Calculations on Li2Pb2Te3 (#166) with r2SCAN+rVV10 yield a magnetic moment of 0.0 μB per atom.
Calculations on TlPbMn2SeBr5 (#38) with HSEsol yield a volume of 27 Å³ per atom.
Calculations on Hf3NbB2BiS (P3m1) with r2SCAN yield a bulk modulus of 135 GPa.
With r2SCAN, we obtain for ZrSi2 (Cmcm) (spin-orbit: if heavy) a phonon-limited resistivity at 300 K along the best direction in r2SCAN, with any correction for spin-orbit coupling of 12.50 μΩ cm, a ratio of the highest to the lowest resistivity by direction in r2SCAN, with any correction for spin-orbit coupling of 2.79, a phonon-limited resistivity at 77 K by Ziman's formula in r2SCAN, with any correction for spin-orbit coupling of 1.39 μΩ cm, a rise of the phonon-limited resistivity with temperature at 300 K in r2SCAN, with any correction for spin-orbit coupling of 0.411 % per K, a Drude lifetime of the electrons at 300 K of 20.5 fs and a plasma energy in r2SCAN of 3.74 eV.
With r2SCANh, we obtain for Zn3Si2As6H4 (#122) a calculated least direct gap of 2.37 eV, a calculated band gap with spin-orbit coupling of 2.31 eV, a density of 4.26 g/cm³ and an energy above competing phases of 52 meV/atom.
With r2SCAN, we obtain for Y2GaSi (#38) a magnetic moment of 0.0 μB per atom.
Calculations on Sn3Sb2Te2 (#166) with vdW-DF3-opt2 yield a magnetic moment of 0.0 μB per atom.
With r2SCAN, from the elastic constants, we obtain for spinel MgCo2O4 a longitudinal sound speed of a polycrystal of 7.94 km/s, a shear sound speed of a polycrystal of 4.01 km/s and a Debye temperature from the elastic constants of 627 K.
With r2SCAN+rVV10, we obtain for MgTe (P63/mmc) a volume of 26 Å³ per atom. Measurements on MgTe (P63mc) find a volume of 33.00 Å³/atom (diffraction).
With strained cells' levels (r2SCAN, without spin-orbit coupling), we obtain for Sn2SeS (#31) (temperature: 900, bands: hse06, carriers: holes, doping: 19) a holes' deformation potential of 3.8 eV.
Calculations on Sn5TeS4 (#36) with r2SCAN yield a shear modulus of 15 GPa and a Young's modulus of 36 GPa.
Calculations on Ni2GeO4 (#227) with r2SCAN+U+rVV10 yield a shear modulus of 92 GPa and a Young's modulus of 240 GPa.
With r2SCAN+U, we obtain for the beta-CrPO4 (112) surface (#63) an ionization energy of 7.3 eV.
Calculations on the KBa3Ti2Nb2O12 (001) surface (#115) with r2SCAN yield a surface energy of 1.0 J/m².
Calculations on HgI2 (#64) with HSE06+D3 yield a magnetic moment of 0.0 μB per atom.
With r2SCAN, we obtain for Sr4HfO6 (R-3c) a density of 6.02 g/cm³, an energy above competing phases of 66 meV/atom and a cohesive energy of 6.00 eV/atom.
With r2SCAN+rVV10, we obtain for the LaInTe (102) surface (#129) a surface energy of 0.5 J/m².
Calculations on the MgGaAsTe (120) surface (#29) with r2SCAN+rVV10 yield a surface energy of 0.5 J/m².
With r2SCAN+rVV10, we obtain for Mo4C15O3N4Cl8 (Amm2) a volume of 14 Å³ per atom.
With r2SCAN, we obtain for Sr2NiH4 (#62) a bulk modulus of 48 GPa.
With phonons alone in r2SCAN, at 300 K, we obtain for SrYZr2N4 (#166) (spin-orbit: if heavy) a phonon-limited resistivity at 300 K in r2SCAN, with any correction for spin-orbit coupling of 22.28 μΩ cm and a mean free path of electrons at 300 K in r2SCAN, with any correction for spin-orbit coupling of 9.3 nm.
With r2SCAN, we obtain for the chalcopyrite CuBTe2 (110) surface an ionization energy of 4.8 eV.
With r2SCAN+U, we obtain for MgBeTi2V2O8 (C2221) a density of 4.29 g/cm³.
With r2SCAN, we obtain for Ti3Cu (Pm-3n) a shear modulus of 55 GPa and a Young's modulus of 145 GPa.